Q: What does DFT-PBEsol give for rutile GeO2 (P42/mnm) (+1.6% uniaxial strain along [001], other dimensions held)?
A: The calculated Eg is 1.29 eV.
In the lab, unstrained GeO2 (rutile, P42/mnm) shows a band gap of 4.68 eV (10 K, optical absorption).